DFT results

Sn3S4Te2 [P3m1]
functional: PBE+D3
volume per atom: 26.3 Å^3/atom

orthorhombic Mg3CdH5F3 [Amm2, no. 38]
functional: GGA-PBEsol
volume per atom: 10.9 Å^3/atom

orthorhombic BaSrTi2O6 [Imm2, no. 44]
functional: MACE-MPA-0 (machine-learned potential)
volume per atom: 12.9 Å^3/atom

cubic Sn3SiGe4 [P-43m, no. 215]
functional: GGA-PBEsol
volume per atom: 27.6 Å^3/atom

CaC2-II
functional: GGA-PBEsol
volume per atom: 15.5 Å^3/atom
experimental value: CaC2 (P-1): volume = 16.32 Å³/atom (diffraction)

trigonal AlGaN2 [P3m1, no. 156]
functional: GGA-PBEsol
volume per atom: 10.9 Å^3/atom

rhombohedral Au3Y3SeS5 [R3, no. 146]
functional: GGA-PBE
volume per atom: 25.2 Å^3/atom

monoclinic Hf4TaNb3Re4 [P2/m, no. 10]
functional: SevenNet-0 (machine-learned potential)
volume per atom: 18.7 Å^3/atom

Ag3NbTe2S2 [Cmm2]
functional: DFT-LDA
volume per atom: 26.8 Å^3/atom

vacancy-ordered double perovskite Cs2TeI6
functional: MACE-MPA-0 (machine-learned potential)
volume per atom: 49.6 Å^3/atom

orthorhombic PtGe2 [Pnnm, no. 58]
functional: GGA-PBE
volume per atom: 18.2 Å^3/atom
experimental value: volume = 17.39 Å³/atom (diffraction)

tetragonal In4As2PSb [I-4, no. 82]
functional: PBE+D3(BJ)
volume per atom: 29.6 Å^3/atom

orthorhombic In3AlSb2As2 [Pmm2, no. 25]
functional: GGA-PBE
volume per atom: 31.3 Å^3/atom

Na2TaNbO6 [P4/mmm]
functional: r²SCAN
volume per atom: 12.5 Å^3/atom

monoclinic AlGa2As3 [Cm, no. 8]
functional: r²SCAN
volume per atom: 22.8 Å^3/atom

CdI2-type MgI2 [P-3m1, no. 164]
functional: rev-vdW-DF2
volume per atom: 34.1 Å^3/atom
experimental value: volume = 34.18 Å³/atom (150 K, diffraction)

orthorhombic SnGeO4 [Cmmm, no. 65]
functional: rigid-ion Morse (force field)
volume per atom: 10.6 Å^3/atom

rhombohedral Cu3TaSe3S [R3m, no. 160]
functional: GGA-PBE
volume per atom: 23.1 Å^3/atom

cubic CaTiO3 [Pm-3m]
functional: r²SCAN
volume per atom: 11.4 Å^3/atom
experimental value: CaTiO3 (Pnma): volume = 11.18 Å³/atom (diffraction)

GeBi2Te4 [R3m]
functional: rev-vdW-DF2
volume per atom: 32.6 Å^3/atom
experimental value: GeBi2Te4 (R-3m): volume = 29.61 Å³/atom (diffraction)

hexagonal AgZn2 [P63/mmc, no. 194]
functional: MACE-MPA-0 (machine-learned potential)
volume per atom: 15.6 Å^3/atom

rhombohedral InGaTe2 [R-3m, no. 166]
functional: PET-MAD-S 1.6 (machine-learned potential)
volume per atom: 27.7 Å^3/atom

orthorhombic Sr5CaSnGeO2 [Amm2, no. 38]
functional: SevenNet-0 (machine-learned potential)
volume per atom: 26.3 Å^3/atom

tetragonal Pb2SeTe [P4/mmm, no. 123]
functional: r²SCAN
volume per atom: 32.3 Å^3/atom

AlB2P2Sb [P3m1]
functional: GGA-PBE
volume per atom: 17.0 Å^3/atom

trigonal InGaNSb [P3m1, no. 156]
functional: GGA-PBEsol
volume per atom: 21.3 Å^3/atom

AlSb
functional: MACE-MPA-0 (machine-learned potential)
volume per atom: 29.9 Å^3/atom
experimental value: volume = 28.86 Å³/atom (diffraction)

chalcopyrite CdGeAs2 [I-42d]
functional: GGA-PBE
volume per atom: 26.3 Å^3/atom

ilmenite-type CaSnO3
functional: rigid-ion Morse (force field)
volume per atom: 13.4 Å^3/atom
experimental value: volume = 13.29 Å³/atom (diffraction)

Ga2In2AsSb3 [Cm]
functional: GGA-PBEsol
volume per atom: 30.0 Å^3/atom

tetragonal NaBaInGa2P4 [P-42m, no. 111]
functional: GGA-PBE
volume per atom: 27.5 Å^3/atom

W3Ti2SiC6 [P-62m]
functional: r²SCAN
volume per atom: 11.7 Å^3/atom